At the r²SCAN level, Ag2Mg3P2S (space group No. 123) (at 8 GPa) shows a volume of 16.5 Å³/atom. According to r2SCAN+D3(BJ), C2H4N2O2 (space group No. 14) has a volume of 8.7 Å³/atom. Measurements on it find a volume of 8.97 Å³/atom (100 K, diffraction). At the CHGNet 0.3.0 (machine-learned potential) level, Li2CrBr4 (space group C2/m) (-0.8% biaxial strain in the (010) plane) shows a volume of 24.2 Å³/atom. At the MACE-MPA-0 (machine-learned potential) level, Ti2CaBaO6 (space group No. 8) shows a volume of 12.7 Å³/atom. At the HSE06+D3 level, C8H7SbS2 (space group No. 4) shows a volume of 14.1 Å³/atom. According to GGA-PBEsol, LuCsO2 (space group No. 166) has a volume of 17.2 Å³/atom. According to PET-MAD-S 1.6 (machine-learned potential), TaW4MoN6 (space group P-6m2) (+3% biaxial strain in the (11-20) plane) has a volume of 10.6 Å³/atom. At the HISS level, Ta6Ti2Zr (space group No. 12) shows a volume of 18.5 Å³/atom.